Simulation summary

K2MgC2O6 (R-3m) by r2SCAN meta-GGA -> volume 12.0 Å³ per atom
tetragonal AlNaSi (P4/nmm, No. 129) by r2SCAN meta-GGA -> volume 20.6 Å³ per atom [expt.: volume 21.03 Å³/atom (diffraction)]